DFT results

In experiments on unstrained CuInO2 (R-3m), the volume is 13.60 Å³/atom (diffraction).
Task: estimate the PBE result for rhombohedral copper indium oxide (space group R3m) (-1.5% [11$\bar{2}$0] uniaxial strain).
Answer: atomic volume 14 Å³ per atom